Computed values

Crystal, Space group, Functional, Remark, Result, experiment
C11b tungsten disilicide, -, "PET-OMat (a learned potential that was trained on PBE), at its own relaxed structure and not DFT's", -, heat of formation -0.33 eV/atom, "formation enthalpy = -91.8 kJ/mol, or -0.317 eV/atom"
Mg10Si3O14(OH)4, Pnn2, r²SCAN, -, elastic stiffness c44 94.3 GPa; elastic stiffness c66 94.3 GPa, -
B19 TiPd, -, SCAN, -, heat of formation -0.65 eV/atom, -
V2CAs, P63/mmc, PBE+U, -, unit cell dimension a 3.134 Å; c lattice constant 11.787 Å, "a = 3.11, c = 11.3 Å (MAX phase)"
rock-salt europium telluride, Fm-3m, AM05, -, net magnetization 3.49 μB/atom, -
tetragonal thallium indium diselenide, I4/mcm, revTPSS, -, volume 27.7 Å^3/atom, volume = 27.77 Å³/atom (diffraction)
scheelite strontium tungstate, I4₁/a, PBE0, "of the electrons alone, at long wavelengths", n 1.78; optical anisotropy Δn 0.00603, "refractive index = 1.8765 (scheelite, single crystal, at 808 nm, in the basal plane, minimum deviation prism)"
La5Ge3, P63/mcm, optB86b-vdW, -, heat of formation -0.72 eV/atom, -
famatinite-type Cu₃SbSe₄, -, revPBE+D3, -, aggregate shear modulus 19.3 GPa; Young's modulus (isotropic average) 53.0 GPa; orientation-averaged Poisson's ratio 0.373; elastic stiffness c11 85.9 GPa; elastic stiffness c12 62.4 GPa; elastic stiffness c13 61.9 GPa, "shear modulus = 19 GPa (298 K), Young's modulus = 53 GPa (298 K), Poisson's ratio = 0.3 (polycrystal, 96.6% dense, 295 K, from measured sound velocities)"
LaRu4P12, Im-3, MS2, -, volume 15.4 Å^3/atom, -
EuO, Fm-3m, "MACE-MPA-0 (a learned potential that was trained on PBE), at its own relaxed structure and not DFT's", -, heat of formation -2.75 eV/atom, "formation enthalpy = -145.2 kcal/mol (298 K, corrected for assumed Eu2O3 content of EuO1.02 sample, aqueous solution calorimetry)"
barium yttrium tantalate, Fm-3m, HSE06+D3, -, unit cell dimension a 8.374 Å, a = 8.42 Å (laboratory powder X-ray diffraction)